Compound, Space group, System, Functional, Remark, Mean atomic volume [Å^3/atom], experiment
K1 Nb2 O6 Sc1, No. 38, -, SevenNet-0 (machine-learned potential), -, 13.4, -
Co4GeSi3, R3, -, GFN1-xTB (tight binding), -, 11.6, -
Na1 O2 S1 Ta1, No. 123, "(110) biaxial strain, ε = -1%", LDA, -, 14.7, -
Si2 Ta1 Ti1, No. 166, -, PBE, -, 16.7, -
face-centered cubic copper, -, -, RPBE, -, 12.4, volume 11.81 Å³/atom (diffraction)
zinc-blende gallium monoarsenide, No. 216, +2% [111] uniaxial strain, PBEsol, -, 23.0, unstrained GaAs (F-43m): volume 22.59 Å³/atom (diffraction)
Ba2ZrTiO6, P4/mmm, +2% biaxial strain in the (110) plane, PBE, -, 14.6, -
Nb1 O6 Pb2 Zr1, No. 99, -, SevenNet-l3i5 (machine-learned potential), -, 14.6, -
Cr2 O6 Rb1 Y1, No. 123, -2.4% [100] uniaxial strain, PBE, -, 11.2, -
Al2 As1 P1, No. 156, -, revTPSS, -, 21.7, -
gallium monophosphide, No. 166, "(0001) biaxial strain, ε = -0.75%", MACE-MPA-0 (machine-learned potential), -, 20.4, unstrained GaP (F-43m): volume 20.24 Å³/atom (diffraction)
Fe2MnPd3Ni2, Amm2, -, vdW-DF2, not the ground state, 14.7, -